First-principles data

At the HISS level, ordered Pb2SnSe2.5Te0.5 (P3m1, No. 156) shows a calculated energy band gap of 0.42 eV.

According to HSE06, ordered PbSi0.25Ge0.75 (Pmm2, No. 25) has a calculated energy band gap of 0.00 eV.

At the PBEsol level, Fe2Au3Ge (P63/mmc, No. 194) (in the Fe2Cu3Ge lattice) shows a calculated energy band gap of 0.00 eV.

At the HSEsol level, D019 WCo3 (P63/mmc) shows a calculated energy band gap of 0.00 eV.

According to EV93, Ti2Nb2MoNi (P4mm, No. 99) has a calculated energy band gap of 0.00 eV.

At the WC level, RuPtRhAl (F-43m, No. 216) (in the RuPtNiAl lattice) shows a calculated energy band gap of 0.00 eV.

According to TM, ordered HfSnS2.5Se1.5 (Pm, No. 6) (remark: doubtful: the gap is so narrow that the bands may be crossed or inverted) has a calculated energy band gap of 0.10 eV.

According to WC, FeSi-type MnSi has a calculated energy band gap of 0.00 eV. In the lab, it shows a band gap of 0 eV (a metal, no gap).

At the HSE06 level, CsGeBiBr6 (P312, No. 149) shows a calculated energy band gap of 3.51 eV.

According to PBEsol+D3(BJ), CuHg2GaTe4 (I-42m, No. 121) has a calculated energy band gap of 0.00 eV.

According to HSE06, Mg3Cd2ZnSe6 (P-4m2, No. 115) has a calculated energy band gap of 2.56 eV.

At the RS-DDH level, tetragonal AgGaS2 shows a calculated energy band gap of 2.18 eV. Experimentally, AgGaS2 (I-42d) has a band gap of 2.73 eV.

At the PBEsol level, ZrMoWO8 (Cm, No. 8) (+1.5% [010] uniaxial strain, lateral dimensions fixed) shows a calculated energy band gap of 2.76 eV.

At the LDA level, MnFe2Si (P4/mmm, No. 123) (parallel spins) shows a calculated energy band gap of 0.00 eV.

At the B3LYP level, SnH3BCl5NSi (P21/m, No. 11) shows a calculated energy band gap of 6.59 eV.

According to HSE06, Sc2Ga2SnO8 (C2/m) has a calculated energy band gap of 4.89 eV.

At the HISS level, HfPd9Sn2 (P4/mmm) shows a calculated energy band gap of 0.00 eV.

At the HSE06 level, Zr5W2 (R-3m, No. 166) shows a calculated energy band gap of 0.00 eV.

At the PBEsol level, Sc3GeN2 (P63/mmc, No. 194) (at p = 6 GPa) shows a calculated energy band gap of 0.00 eV.

According to PBEsol, NiAl3 (P63/mmc, No. 194) (in the IrAl3 lattice) has a calculated energy band gap of 0.00 eV. Measurements on unstrained NiAl3 (Pnma) find a band gap of 0 eV (metallic, no gap).

According to PBEsol+DMFT, MnHgF2 (C2/m, No. 12) ((001) biaxial strain, ε_∥ = +3%, ε_⊥ = 0) has a calculated energy band gap of 1.40 eV.

According to PBEsol, ordered Sr0.5Ca0.5N2 (C2, No. 5) (at p = 8 GPa) has a calculated energy band gap of 0.00 eV.

At the r2SCAN+D3(BJ) level, trigonal BaSi2 (P-3m1, No. 164) shows a calculated energy band gap of 0.00 eV. Experiment gives BaSi2 (Pnma) a band gap of 1.24 eV (diffuse reflectance).

At the HSE06 level, Co4FePtNi12 (P-1, No. 2) shows a calculated energy band gap of 0.00 eV.